When ordered BaI₁.₂₅Cl₀.₇₅ (Pm, #6) is calculated with PET-OMAD-S (machine-learned potential), the polycrystalline shear modulus in the Voigt-Reuss-Hill approximation is 10.02 GPa, the Hill-averaged Young's modulus is 26.40 GPa, the frequency of the highest optical mode at Γ in the computed cell is 170.3 cm^-1, the VRH Poisson's ratio is 0.317, the polycrystalline P-wave velocity is 2.768 km s⁻¹ and the S-wave velocity of the polycrystalline material is 1.432 km s⁻¹.

We ran PBE on LuNi₄Sn (F4̄3m, #216) and found that its lattice parameter along the a axis is 7.005 angstrom. As measured, it has a = 6.981 Å (diffraction).